Computed values

DFT (PBE) predicts that HfTiN₂ (No. 123) (remark: doubtful: it includes the strain energy of another functional's geometry) has a formation enthalpy of -1.69 eV/atom.

DFT (PBEsol) predicts that BaCaPb₂O₆ (No. 123) has a formation enthalpy of -1.67 eV/atom.

revTPSS predicts that TaNbMo₂Al₁₂ (No. 47) (remark: doubtful: it includes the strain energy of another functional's geometry) has a formation enthalpy of -0.33 eV/atom.

PW91 gives B2 CoHf (No. 221) a formation enthalpy of -0.41 eV/atom. When it is measured, the formation enthalpy is -85.7 kJ/mol (by direct synthesis calorimetry).

DFT (PBE) gives InB7P5As3 (Cm) a formation enthalpy of -0.07 eV/atom.

PET-OMAD-S (machine-learned potential) predicts that VTaSi₄ (No. 38) has a formation enthalpy of -0.41 eV/atom.

DFT (PBE) predicts that HfTaV₂Si₄ (No. 47) has a formation enthalpy of -0.28 eV/atom.

PBE+U gives Na₆TiCrO₇ (No. 7) a formation enthalpy of -2.22 eV/atom.

DFT-LDA gives Ga3PSb2 (P3m1) a formation enthalpy of -0.15 eV/atom.

DFT (PBE) gives Mo2SSe3 (P3m1) (remark: doubtful: it includes the strain energy of another functional's geometry) a formation enthalpy of -0.70 eV/atom.

r2SCAN meta-GGA predicts that 2H-ZnS has a formation enthalpy of -0.98 eV/atom. Experimentally, ZnS (zincblende, F-43m) has a formation enthalpy of -206 kJ/mol, or -1.068 eV/atom (298.15 K).

r²SCAN+rVV10 gives TiMo (No. 25) (remark: doubtful: it includes the strain energy of another functional's geometry) a formation enthalpy of -0.08 eV/atom.

r2SCAN meta-GGA gives Mo₂P₃F₃ (No. 65) a formation enthalpy of -0.93 eV/atom.

MACE-MPA-0 (machine-learned potential) predicts that CoPtCu₂ (No. 99) has a formation enthalpy of -0.01 eV/atom.

MACE-MPA-0 (machine-learned potential) predicts that Fe2Co2Pd (I4mm) (remark: doubtful: it relaxed to a cell whose proportions differ from the given one's by over 8%) has a formation enthalpy of 0.00 eV/atom.

DFT-LDA gives ScGe2SbTe5 (P3m1) (remark: doubtful: it includes the strain energy of another functional's geometry) a formation enthalpy of -0.39 eV/atom.

PET-OMat-S (machine-learned potential) predicts that Ga₅InN₆ (No. 8) has a formation enthalpy of -0.40 eV/atom.

optB88-vdW gives WTiMo₂S₈ (No. 25) a formation enthalpy of -1.16 eV/atom.

DFT (PBE) predicts that a sheet of WReS4 has a formation enthalpy of -0.53 eV/atom.

DFT-LDA gives YSc₂In₃N₆ (No. 44) (remark: doubtful: it includes the strain energy of another functional's geometry) a formation enthalpy of -1.12 eV/atom.

DFT (PBEsol) gives TiCo (P4/nmm) a formation enthalpy of -0.16 eV/atom. Experiment gives TiCo (Pm-3m) a formation enthalpy of -82.6 kJ/mol (298 K, direct synthesis calorimetry).

DFT (PBE) gives CsAu₃Se₂ (No. 164) a formation enthalpy of -0.50 eV/atom.

MACE-MPA-0 (machine-learned potential) predicts that YTiAl₂O₆ (No. 146) has a formation enthalpy of -3.15 eV/atom.

DFT (PBE) predicts that Cs₃Rb₂Br₂I₃ (No. 139) has a formation enthalpy of -2.02 eV/atom.